Computed values

Within r2SCAN+rVV10, AsSiTe2Zr2 in P-4m2 is found to have a volume per atom of 23.3 Å^3/atom.
SrSb2 in P21/m was studied in r2SCAN+rVV10, where its volume per atom equals 31.8 Å^3/atom.
A random alloy of Y4.5Zr1.5FeSb2 in P-62m was studied in r2SCAN+rVV10, where its volume per atom equals 25.6 Å^3/atom.
Within r2SCAN+rVV10, C8H8BiCl3N4 in P-1 is found to have a volume per atom of 12.9 Å^3/atom. In experiments on C8H8BiCl3N4 (P-1), the volume is 13.29 Å³/atom (100 K, diffraction).
Cd4TeSe3 in R3m was studied in r2SCAN+rVV10, where its volume per atom equals 29.9 Å^3/atom.
Cl7NPTa in P21/c was studied in r2SCAN+rVV10, where its volume per atom equals 25.2 Å^3/atom.
A random solid solution of (Ti0.25Nb0.75)2GaC in P63/mmc was studied in DFT (r2SCAN), where its volume per atom equals 14.2 Å^3/atom.
RhSn in P213 was studied in DFT (r2SCAN), where its volume per atom equals 17.1 Å^3/atom. When it is measured, the volume is 16.92 Å³/atom (diffraction).
Ag2In2SeTe3 in C2 was studied in r2SCAN+rVV10, where its volume per atom equals 31.9 Å^3/atom.
Within r2SCAN+rVV10, F3OSb in Immm is found to have a volume per atom of 12.4 Å^3/atom.
A random solid solution of (V0.125Al0.875)2O3 in R-3c was studied in r2SCAN+U, where its volume per atom equals 8.7 Å^3/atom.
C2Ta2V in C2/m was studied in DFT (r2SCAN), where its volume per atom equals 12.0 Å^3/atom.